Computed values

C$_{6}$H$_{2}$Cl$_{2}$O$_{4}$ in P2$_{1}$/c, No. 14, (001)-plane biaxial strain: -2% by rVV10 -> volume 12 Å³/atom; vs lab value: unstrained C6H2Cl2O4 (P21/c): volume 12.31 Å³/atom (100 K, diffraction)
CsCuBr2I in I4/mmm by PBEsol+DMFT -> largest lasting moment of a d shell in the paramagnet 0.005 μB, largest instantaneous moment of a d shell 0.420 μB